Computed values

Rb2NbSeCl5 (space group I4mm) | r²SCAN+D3(BJ) | cell volume per atom 28.2 Å³/atom
intermetallic Sr₂AgGa (space group #225) | LDA (remark: without LO-TO splitting) | maximum zone-center phonon frequency (no LO-TO splitting) 128 cm^-1
intermetallic Ta₂CrIr (space group #123), under biaxial strain of -2.4% in the (001) plane | PBEsol+DMFT | maximum long-time d-shell magnetic moment in the paramagnetic phase 0.000 μ_B | maximum instantaneous local moment of a d shell 1.733 μ_B | quasiparticle mass renormalisation 1.035
Ag3Au3TaNbS8 (space group C222) | GGA-PBEsol | heat of formation -0.43 eV atom⁻¹
TiHf₂Se₅S (space group #8) | rVV10 | heat of formation -1.26 eV atom⁻¹
Bi2S3 (space group R-3c) | rSCAN | calculated electronic band gap 1.26 eV [expt.: Bi2S3 (Pnma): band gap = 1.3 eV (298 K)]
InTe (indium monotelluride) (space group #225), under uniaxial strain of -1% in the [111] direction | GGA-PBEsol | cell volume per atom 29.1 Å³/atom [expt.: unstrained InTe (Fm-3m): volume = 29.22 Å³/atom (diffraction)]
intermetallic MoRh (space group #166) | GGA-PBEsol | cell volume per atom 14.4 Å³/atom
ordered HfSi₀.₅Ge₀.₅ (space group #38) | optB88-vdW (remark: doubtful) | mean Fermi velocity ⟨vF⟩ 4.218 10⁵ m/s
pyrite-type germanium dioxide | HSE | unit-cell parameter a 4.681 Å | ρ 6.777 g/cm³ | average nearest-neighbor distance ⟨dNN⟩ 1.913 Å | shortest interatomic distance involving Ge 1.913 Å [expt.: GeO2 (amorphous, glass): density = 3.65 g/cm³]
lead tin oxide (Pb₃SnO₆) (space group #148), +2% [112̄0] uniaxial strain, lateral dimensions fixed | r²SCAN+rVV10 | strain energy per atom 3.595 meV/atom | axial stress under uniaxial loading (tensile positive) 3.992 GPa
InAl3P2Sb2 (space group Cm), +0.75% shear strain between [010] and [001] | DSH | calculated direct band gap 1.385 eV
intermetallic V₂W (space group #139) | MACE-MPA-0 (machine-learned potential) (remark: without LO-TO splitting) | maximum zone-center phonon frequency (no LO-TO splitting) 277 cm^-1
CdHfO3 (space group R-3), on the lattice of MgHfO3 | r²SCAN (remark: without LO-TO splitting) | maximum zone-center phonon frequency (no LO-TO splitting) 762 cm^-1
orthorhombic LaGaO3 (space group Pnma), +3.6% shear strain between [100] and [010] | BEEF-vdW | strain energy per atom 4.790 meV/atom | shear component of the stress tensor 3.391 GPa
intermetallic BaCu₂Ga (space group #166) | r²SCAN | electronic density of states near the Fermi level (within about 0.2 eV) 0.475 states/eV per atom | mean Fermi velocity ⟨vF⟩ 6.042 10⁵ m/s | Drude plasma energy ħω_p averaged over directions 5.207 eV | bare in-plane plasma frequency ωp,ab 6.184 eV | intraband plasma energy for polarisation parallel to the c axis 2.203 eV | direction-averaged ρλ 14.52 10⁻¹⁶ Ω m²